Calculated properties

formula  symmetry  theory  remark  result  measured
ordered CuIn0.5Al0.5Se0.5S1.5  P1  hybrid DFT (HSE06)  -  calculated least direct gap 1.93 eV; density 4.42 g/cm³; energy above competing phases 24 meV/atom  -
RbTaI6  R-3  hybrid DFT (HSE06)  -  calculated least direct gap 1.80 eV; calculated band gap with spin-orbit coupling 1.28 eV  -
Ag4SiSe4  I-4  DFT (r2SCAN)  -  calculated least direct gap 1.45 eV  -
ordered Y2Se2.5S0.5  C2/m  r²SCAN+rVV10  -  calculated least direct gap 0.53 eV; calculated band gap with spin-orbit coupling 0.41 eV  -
tetragonal barium titanate  -  hybrid DFT (HSE06)  -  calculated least direct gap 3.77 eV; calculated band gap with spin-orbit coupling 3.31 eV  smallest direct gap = 3.05 eV (tetragonal, single crystal, 298 K, from k^2 extrapolation, optical absorption edge), band gap = 3.2 eV
thallium pyrovanadate (Tl4V2O7)  P-3m1  hybrid DFT (HSE06)  -  calculated least direct gap 3.30 eV; calculated band gap with spin-orbit coupling 3.03 eV  -
Sc4Hf3O12  P-1  hybrid DFT (HSE06)  -  calculated least direct gap 6.09 eV; calculated band gap with spin-orbit coupling 6.01 eV  -
Cu2MgGeSe4  I-4  r²SCAN+rVV10  -  calculated least direct gap 0.54 eV  -
Ba7Mn6O19  C2/m  hybrid DFT (HSE06)  -  calculated least direct gap 3.59 eV  -
Pb4TiO10  P-1  hybrid DFT (HSE06)  -  calculated least direct gap 1.29 eV; calculated band gap with spin-orbit coupling 1.33 eV  -
ordered MgTe0.75Se0.25  P-4m2  hybrid DFT (HSE06)  -  calculated least direct gap 3.06 eV  -
Ti2Si2O7  C2/m  hybrid DFT (HSE06)  -  calculated least direct gap 3.18 eV; density 3.62 g/cm³  -
ThB4O8  C2/c  hybrid DFT (HSE06)  -  calculated least direct gap 7.04 eV; density 5.97 g/cm³; energy above competing phases -5 meV/atom  -
magnesium zirconate (MgZrO3)  R3c  hybrid DFT (HSE06)  -  calculated least direct gap 6.47 eV; calculated band gap with spin-orbit coupling 6.45 eV  -
PN5S3F2  R3m  hybrid DFT (HSE06)  -  calculated least direct gap 3.77 eV  -
tetragonal zirconium oxysulfide  P4/nmm  HSE06+D3  -  calculated least direct gap 1.47 eV; calculated band gap with spin-orbit coupling 1.41 eV; density 5.86 g/cm³; energy above competing phases -100 meV/atom  ZrOS (phase not stated): density = 4.87 g/cm³
bismuth triazide (Bi(N3)3)  P-1  hybrid DFT (HSE06)  -  calculated least direct gap 3.14 eV  -
Zn12ZrGe5O24  P1  r²SCANh  -  calculated least direct gap 3.75 eV; calculated band gap with spin-orbit coupling 3.75 eV; density 4.79 g/cm³; energy above competing phases 39 meV/atom  -
ordered SnSe0.5S0.5  Pmc2_1  hybrid DFT (HSE06)  -  calculated least direct gap 1.38 eV; calculated band gap with spin-orbit coupling 0.86 eV  -
PrZr6Sb7O24  P1  hybrid DFT (HSE06)  4f levels left out  calculated least direct gap 3.85 eV; calculated band gap with spin-orbit coupling 3.75 eV  -
ZnGeAsP  Cc  hybrid DFT (HSE06)  -  calculated least direct gap 1.68 eV  -
La3In5O12  Ia-3d  hybrid DFT (HSE06)  -  calculated least direct gap 3.71 eV; calculated band gap with spin-orbit coupling 3.70 eV; density 6.61 g/cm³; energy above competing phases 27 meV/atom  -
rhombohedral lead metaniobate  R3m  hybrid DFT (HSE06)  -  calculated least direct gap 4.04 eV; calculated band gap with spin-orbit coupling 3.97 eV  -
copper tetracyanonickelate (CuNi(CN)4)  Cmcm  hybrid DFT (HSE06)  -  calculated least direct gap 3.86 eV  band gap = 2.7 eV (powder, diffuse reflectance edge)